Task: estimate the DFT-PBE result for cubic double perovskite BYNO (under biaxial strain of +1.5% in the (110) plane, other dimensions fixed) (remark: without LO-TO splitting).
Answer: highest zone-center phonon frequency 744 cm-1
Experimentally, unstrained Ba2YNbO6 (Fm-3m) has a highest zone-centre phonon of 806 cm⁻¹ (powder, Raman).

Task: estimate the PET-OMat-S (machine-learned potential) result for Ga6Al2N7P (Cm, no. 8) (remark: without LO-TO splitting).
Answer: highest zone-center phonon frequency 714 cm-1

Task: estimate the DFT-PBE result for Cs2AgGaCl6 (P-3m1, no. 164) (remark: without LO-TO splitting).
Answer: highest zone-center phonon frequency 252 cm-1

Task: estimate the PBE+D3(BJ) result for TaTe2 (P63/mmc) (remark: without LO-TO splitting).
Answer: highest zone-center phonon frequency 218 cm-1

Task: estimate the DFT-PBE result for lithium carbonate (Li2CO3) (C2/c, no. 15) (remark: without LO-TO splitting).
Answer: highest zone-center phonon frequency 1451 cm-1
As measured, Li2CO3 (C2/c) has a highest zone-centre phonon of 1468 cm⁻¹ (powder, ATR infrared spectroscopy).

Task: estimate the PET-OMat-S (machine-learned potential) result for Sb2AlAs3 (I-4m2, no. 119) (remark: without LO-TO splitting).
Answer: highest zone-center phonon frequency 316 cm-1

Q: What does DFT-PBE give for Pb3Si2C (I-4m2, no. 119) (remark: without LO-TO splitting)?
A: The highest zone-center phonon frequency is 406 cm-1.

Q: What does DFT-PBE give for CdZnSeTe (Pmm2) (remark: without LO-TO splitting)?
A: The highest zone-center phonon frequency is 173 cm-1.

Q: What does DFT-PBE give for CdZnSn2O6 (R3, no. 146) (remark: without LO-TO splitting)?
A: The highest zone-center phonon frequency is 580 cm-1.

Q: What does DFT-PBEsol give for wurtzite GaAs (P63mc) (remark: without LO-TO splitting)?
A: The highest zone-center phonon frequency is 264 cm-1.
Measurements on GaAs (P63mc) find a highest zone-centre phonon of 267 cm⁻¹ (nanostructure, Raman scattering at room temperature).

Task: estimate the MACE-MPA-0 (machine-learned potential) result for InLiO (P4/mmm, no. 123) (under biaxial strain of +1.5% in the (001) plane, other dimensions fixed) (remark: without LO-TO splitting).
Answer: highest zone-center phonon frequency 353 cm-1

Task: estimate the MACE-MPA-0 (machine-learned potential) result for GaAlPSb (R3m, no. 160) (remark: without LO-TO splitting).
Answer: highest zone-center phonon frequency 421 cm-1